Simulation summary

MgPt4Zn3 in #139 by r2SCAN → a 4.066 Å, c 14.00 Å, density 14.36 g/cc, mean NN distance 2.668 Å
wurtzite CdO in P63mc, started as wurtzite by SevenNet-l3i5 (machine-learned potential) → elastic stiffness constant C44 19.85 GPa, Hill-averaged Poisson ratio 0.406, polycrystalline longitudinal sound velocity 4.479 km s⁻¹, polycrystalline transverse sound velocity 1.782 km s⁻¹, elastic Debye temperature θ_D 233.3 K [expt.: CdO (Fm-3m): Debye temperature = 450 K]
Cu6GaSb in #25 by PBEsol → average volume per atom 13.1 Å^3/atom
KLi2IrH6 in #164 by PBEsol (remark: without LO-TO splitting) → maximum zone-center phonon frequency (no LO-TO splitting) 2057 cm-1
CdSnSSe in Pmm2 by r2SCAN+rVV10 → average volume per atom 24.0 Å^3/atom
C10H8N2O2S in P-1 by rVV10 → a 4.545 Å, c 15.33 Å, density 1.558 g/cc, mean NN distance 1.197 Å [expt.: a = 4.564, b = 7.049, c = 15.476 Å (single crystal, single-crystal X-ray diffraction, on the paper's own axes)]
Ti5Ir3Ga2 in P3m1 by HSE06 → calculated band gap 0.00 eV
Bi3NbO7 in #20, +2.4% biaxial strain in the (010) plane, other dimensions held by PBEsol → hole eff. mass (directional harmonic avg.) 1.299 m_e, strain-induced change in total energy 13.36 meV/atom, mean biaxial stress (tension positive) 6.170 GPa